| crystal | symmetry | case | measured | functional | remark | result |
|---|---|---|---|---|---|---|
| Mo2Se8TiW | Pmm2 | neutral Se vacancy (next to 2 Mo and 1 Ti), 24-atom cell | - | GFN1-xTB (tight binding) | doubtful: the cell isn't fully relaxed | D(E) averaged from about 0.4 eV below to about 0.4 eV above EF 0.524 states/eV per atom |
| AlCNb2 MAX phase | P6_3/mmc | Cd on the Al site, 1 in 8 | - | r2SCAN meta-GGA | - | D(E) averaged from about 0.4 eV below to about 0.4 eV above EF 0.364 states/eV per atom |
| NpSi2 | C2/c | Sc on the Np site, 1 in 8 | - | DFT-LDA | - | D(E) averaged from about 0.4 eV below to about 0.4 eV above EF 1.726 states/eV per atom; spin polarisation in the vicinity of the Fermi level 9.34 %; net magnetic moment of the simulation cell (spin only) 3.644 Bohr magnetons; maximum local spin moment 3.252 Bohr magnetons |
| spinel FeO4V2 | - | Au on the Fe site, 1 in 4 | - | PBEsol+U | - | D(E) averaged from about 0.4 eV below to about 0.4 eV above EF 0.226 states/eV per atom; spin polarisation in the vicinity of the Fermi level 99.78 %; net magnetic moment of the simulation cell (spin only) 3 Bohr magnetons; maximum local spin moment 4.140 Bohr magnetons |
| LaAg2Si2 | I4/mmm | As substituting for Si, 1 in 10 | - | r2SCAN+SOC | - | D(E) averaged from about 0.4 eV below to about 0.4 eV above EF 0.232 states/eV per atom |
| B2Mn | P6/mmm | - | ordered moment = 2.6 μB (for Mn, by neutron diffraction) | WC | - | D(E) averaged from about 0.4 eV below to about 0.4 eV above EF 0.266 states/eV per atom; maximum local spin moment 2.125 Bohr magnetons |
| As4Bi3Pt4Sb | R3 | - | - | r2SCAN meta-GGA | - | D(E) averaged from about 0.4 eV below to about 0.4 eV above EF 0.190 states/eV per atom; ΔH_mix relative to PtSbAs (P213) and PtBiAs (P213) 5.586 meV per atom |
| AgY4 | I4/m | Au on the Ag site, 1 in 5 | - | DFT (PBEsol) | - | D(E) averaged from about 0.4 eV below to about 0.4 eV above EF 1.280 states/eV per atom |
| Ga3In2NiY3 | P31m | Zn on the Ga site, 1 in 9 | - | HISS | - | D(E) averaged from about 0.4 eV below to about 0.4 eV above EF 0.264 states/eV per atom |
| AgPd2Sc | P4/mmm | Cu on the Ag site, 1 in 8 | - | vdW-DF3-opt1 | - | D(E) averaged from about 0.4 eV below to about 0.4 eV above EF 0.556 states/eV per atom |
| GeTiV | P4/nmm | As on the Ge site, 1 in 8 | - | DFT (PBEsol) | - | D(E) averaged from about 0.4 eV below to about 0.4 eV above EF 0.578 states/eV per atom |
| Al8Fe4Lu | I4/mmm | neutral C at an interstitial site, 26-atom cell | - | DFT (PBEsol) | - | D(E) averaged from about 0.4 eV below to about 0.4 eV above EF 0.555 states/eV per atom; spin polarisation in the vicinity of the Fermi level -20.19 %; net magnetic moment of the simulation cell (spin only) 8.286 Bohr magnetons; maximum local spin moment 1.313 Bohr magnetons |
| AgAl3Ni2 | P4/mmm | - | - | DFT-LDA | - | D(E) averaged from about 0.4 eV below to about 0.4 eV above EF 0.328 states/eV per atom |
| C6Cr23 | Fm-3m | - | - | r2SCAN meta-GGA | - | D(E) averaged from about 0.4 eV below to about 0.4 eV above EF 0.782 states/eV per atom |
| AgAs4Cu3La2 | C222 | - | - | HSEsol | - | D(E) averaged from about 0.4 eV below to about 0.4 eV above EF 0.134 states/eV per atom |
| AlAuNb | I4mm | neutral Al vacancy, 27-atom cell | - | r2SCAN meta-GGA | - | D(E) averaged from about 0.4 eV below to about 0.4 eV above EF 0.445 states/eV per atom |
| AsSSn4Te2 | P2/m | neutral antisite S on the Te sublattice (site 1 of 2), 32-atom cell | - | HSE06 hybrid DFT | - | D(E) averaged from about 0.4 eV below to about 0.4 eV above EF 0.324 states/eV per atom |
| PdPtSb2 | P-3m1 | Si on the Sb site, 1 in 18 | - | mBEEF | - | D(E) averaged from about 0.4 eV below to about 0.4 eV above EF 0.442 states/eV per atom |
| Ga2MgNb | P4/mmm | - | - | HSE06 hybrid DFT | - | D(E) averaged from about 0.4 eV below to about 0.4 eV above EF 0.380 states/eV per atom |
| Y8SbAs3Te4 | R-3m | - | - | r2SCAN+SOC | - | D(E) averaged from about 0.4 eV below to about 0.4 eV above EF 0.363 states/eV per atom |
| CSb2Ta2 | R-3m | - | - | HSE06+D3(BJ) | - | D(E) averaged from about 0.4 eV below to about 0.4 eV above EF 0.363 states/eV per atom |
| α-Ta2C | P-3m1 | Ga substituting for Ta, 1 in 18 | - | r2SCAN meta-GGA | - | D(E) averaged from about 0.4 eV below to about 0.4 eV above EF 0.259 states/eV per atom |
| NbRhP | Pnma | neutral Nb-on-Rh antisite, 24-atom cell | - | HSE06 hybrid DFT | - | D(E) averaged from about 0.4 eV below to about 0.4 eV above EF 0.389 states/eV per atom |
| Y5Si3 | P63/mcm | Cd substituting for Si, 8.33% Cd | - | HSE06 hybrid DFT | - | D(E) averaged from about 0.4 eV below to about 0.4 eV above EF 0.484 states/eV per atom |
| SSc6Se5 | C2/m | - | - | DFT (PBEsol) | - | D(E) averaged from about 0.4 eV below to about 0.4 eV above EF 0.388 states/eV per atom; VRH shear modulus G 50.18 GPa; E_Hill 126.6 GPa; isotropic Poisson ratio (VRH) 0.262; isotropic aggregate VP 5.582 km s⁻¹; vt (polycrystal) 3.170 km s⁻¹ |
| CSi4 | C2/m | neutral C vacancy, 30-atom cell | - | DFT (PBEsol) | - | D(E) averaged from about 0.4 eV below to about 0.4 eV above EF 0.209 states/eV per atom |
| Al2Ga2La | I4/mmm | Ge on the Al site, 5.56% Ge | - | DFT (PBEsol) | - | D(E) averaged from about 0.4 eV below to about 0.4 eV above EF 0.435 states/eV per atom |
| antiperovskite InNSc3 | Pm-3m | Sn on the In site, 1 in 7 | - | DFT (PBEsol) | - | D(E) averaged from about 0.4 eV below to about 0.4 eV above EF 0.476 states/eV per atom |
| Ca9In3O2 | P-3m1 | Sn substituting for In (site 2 of 2), 1 in 6 | - | vdW-DF2 | - | D(E) averaged from about 0.4 eV below to about 0.4 eV above EF 0.657 states/eV per atom |
| AlO4W | Cmmm | B on the O site (next to 1 Al and 2 W), 6.25% B | - | DFT (PBEsol) | - | D(E) averaged from about 0.4 eV below to about 0.4 eV above EF 0.137 states/eV per atom |
| Sr2Ag4BiSb3 | C222 | - | - | TM | - | D(E) averaged from about 0.4 eV below to about 0.4 eV above EF 0.247 states/eV per atom |
| CoRu2Sc3 | C2/m | Mo on the Ru site, 1 in 8 | - | r2SCAN+rVV10 | - | D(E) averaged from about 0.4 eV below to about 0.4 eV above EF 0.640 states/eV per atom |